cubic Bi1 Ni1 Y1 (F-43m) (cell parameters taken from YPdBi) was studied in SevenNet-0 (machine-learned potential), where its lowest zone-center optical phonon frequency (negative if imaginary) equals 105.7 cm⁻¹.
Within r2SCAN meta-GGA, rhombohedral mercury(I) nitrate (HgNO3) (R3m) (remark: doubtful) is found to have a cell parameter along the c axis of 8.685 angstrom.
Within GGA-PBEsol, cubic iron monoaluminide (FeAl) (Pm-3m) (uniaxially strained by -1% along [001]) (remark: without LO-TO splitting) is found to have a highest-frequency Γ mode without LO–TO splitting of 363 cm⁻¹.
Within GGA-PBE, rhombohedral As1 Ga1 In1 N1 (R3m) (P = 2 GPa) is found to have a lattice parameter a of 3.782 angstrom, a cell parameter along the c axis of 18.62 angstrom, a ρ_calc of 5.906 g/cm3, a mean NN distance of 2.144 angstrom, a shortest center-to-vertex distance in the As coordination polyhedron of 2.395 angstrom and a longest As bond length in the first coordination shell of 2.643 angstrom.
tetragonal Ba1 O6 Pb1 Ru1 Zr1 (P4mm) was studied in SevenNet-0 (machine-learned potential), where its lowest zone-center optical phonon frequency (negative if imaginary) equals -33.47 cm⁻¹.
Measurements on Mg1 O3 Zn2 (alloy, P63mc) find a band gap of 3.99 eV (film, optical transmission). trigonal Mg1 O3 Zn2 (P3m1) (-3% [1-100] uniaxial strain, lateral dimensions fixed) was studied in HSE06@PBE, where its computed lowest direct band-gap energy E_dir equals 3.113 eV.
rhombohedral Cr1 Cu1 Fe2 Ti4 (R3m) was studied in GGA-PBEsol, where its DOS within ~0.2 eV of EF equals 0.836 states/eV per atom.
monoclinic O6 Si2 Sn1 (C2) (uniaxially strained by -3% along [100]) was studied in PET-MAD-S 1.6 (machine-learned potential), where its lowest zone-center optical phonon frequency (negative if imaginary) equals 113.4 cm⁻¹.